{"formula": "ZrTiSe6", "sg": "P-1, triclinic", "xc": "rVV10", "volume [Å³/atom]": 23.6}
{"formula": "TiPt2S6", "sg": "R-3, rhombohedral", "xc": "HSE06+D3", "volume [Å³/atom]": 19.5}
{"formula": "MgTi2TaO6", "sg": "R3, rhombohedral", "case": "under biaxial strain of +0.8% in the (0001) plane", "xc": "DFT (r2SCAN)", "volume [Å³/atom]": 10.7}
{"formula": "Fe2Cr3O12", "sg": "P2_1/c, monoclinic", "xc": "DFT (r2SCAN)", "remark": "not the ground state", "volume [Å³/atom]": 14.3}
{"formula": "C13H16Ru", "sg": "P-1, triclinic", "xc": "r2SCAN+D3(BJ)", "volume [Å³/atom]": 8.3, "measured": "volume = 8.54 Å³/atom (100 K, diffraction)"}
{"formula": "Co3Pd4Ni", "sg": "Pmm2, orthorhombic", "case": "-1% [010] uniaxial strain", "xc": "PET-OMat-S (machine-learned potential)", "volume [Å³/atom]": 13.2}
{"formula": "Pb2SnS2Te", "sg": "P-3m1, trigonal", "xc": "DFT (PBEsol)", "volume [Å³/atom]": 27.3}
{"formula": "Bi5GeS4", "sg": "I4/m", "xc": "DFT (PBEsol)", "volume [Å³/atom]": 25.3}
{"formula": "C4H6N2S2Sn", "sg": "Pmmn, orthorhombic", "xc": "r2SCAN+rVV10+SOC", "volume [Å³/atom]": 13.5, "measured": "volume = 13.92 Å³/atom (174 K, diffraction)"}
{"formula": "FeSn4", "sg": "P4/mcc, tetragonal", "xc": "HSE03", "volume [Å³/atom]": 22.4}
{"formula": "LaPt2Ni", "sg": "P4/mmm, tetragonal", "xc": "MS2", "volume [Å³/atom]": 17.1}
{"formula": "BaReF6", "sg": "R-3m", "xc": "DFT (PBEsol)", "volume [Å³/atom]": 14.7}
{"formula": "AuCu3", "sg": "P4/nmm, tetragonal", "xc": "WC", "volume [Å³/atom]": 13.0, "measured": "AuCu3 (Pm-3m): volume = 13.08 Å³/atom (diffraction)"}
{"formula": "Hf2MoCo6Al3", "sg": "P4/mmm, tetragonal", "case": "under biaxial strain of +2.4% in the (001) plane", "xc": "MACE-MPA-0 (machine-learned potential)", "remark": "doubtful: it relaxed to a cell whose proportions differ from the given one's by over 8%", "volume [Å³/atom]": 13.4}
{"formula": "La2NiCuGe2", "sg": "P-6m2", "xc": "MACE-MPA-0 (machine-learned potential)", "volume [Å³/atom]": 22.0}
{"formula": "V5Pd", "sg": "P4/mmm, tetragonal", "case": "under biaxial strain of +0.8% in the (001) plane", "xc": "MEAM (force field)", "volume [Å³/atom]": 14.2}
{"formula": "Zn5Al2", "sg": "C2/c, monoclinic", "xc": "DFT (PBEsol)", "volume [Å³/atom]": 15.0}
{"formula": "MnCo3Al2", "sg": "P-3m1", "xc": "DFT (PBEsol)", "volume [Å³/atom]": 11.2}
{"formula": "Mg2CdGeO4", "sg": "Cm", "xc": "DFT (r2SCAN)", "volume [Å³/atom]": 12.6}
{"formula": "NiAs-type AlAs", "case": "+2% [0001] uniaxial strain", "xc": "DFT (r2SCAN)", "volume [Å³/atom]": 18.2, "measured": "unstrained AlAs (F-43m): volume = 22.67 Å³/atom (diffraction)"}
{"formula": "T′-La4Ni3O8", "case": "pressure: 8 GPa", "xc": "DFT (PBEsol)", "volume [Å³/atom]": 12.6, "measured": "La4Ni3O8 (I4/mmm) at ambient pressure: volume = 13.72 Å³/atom (diffraction)"}
{"formula": "Cu2ZnGeS4", "sg": "Ama2, orthorhombic", "xc": "DFT (PBEsol)", "volume [Å³/atom]": 18.2}
{"formula": "Nb3Cu", "sg": "Cmmm, orthorhombic", "xc": "DFT (r2SCAN)", "volume [Å³/atom]": 16.5}
{"formula": "NbIr2", "sg": "P6/mmm, hexagonal", "xc": "TPSS", "volume [Å³/atom]": 15.6}
{"formula": "CdCrRh2", "sg": "P4/mmm, tetragonal", "xc": "DFT (r2SCAN)", "remark": "doubtful: a missing or small moment may come from starting with too little spin, or none", "volume [Å³/atom]": 14.4}
{"formula": "Al4InP2Sb3", "sg": "Imm2", "xc": "vdW-DF2", "volume [Å³/atom]": 28.9}
{"formula": "Hf4TiS5Se5", "sg": "P3m1", "case": "+1% biaxial strain in the (0001) plane", "xc": "r2SCAN+D3(BJ)", "volume [Å³/atom]": 23.5}
{"formula": "InB3N2As2", "sg": "Pmm2, orthorhombic", "xc": "r2SCAN+D3(BJ)", "volume [Å³/atom]": 15.1}
{"formula": "MoRu2RhAl2", "sg": "P4mm", "xc": "DFT (PBEsol)", "volume [Å³/atom]": 13.5}
{"formula": "Cd2SnCuSe4", "sg": "Imm2, orthorhombic", "xc": "rev-vdW-DF2", "volume [Å³/atom]": 24.0}
{"formula": "MnRhCoGe", "sg": "F-43m, cubic", "case": "+1% [111] uniaxial strain", "xc": "DFT (LDA)", "volume [Å³/atom]": 12.2}
{"formula": "La2Cu2AlGa5", "sg": "Amm2, orthorhombic", "case": "+1.2% [001] uniaxial strain", "xc": "hybrid DFT (HSE06)", "volume [Å³/atom]": 19.4}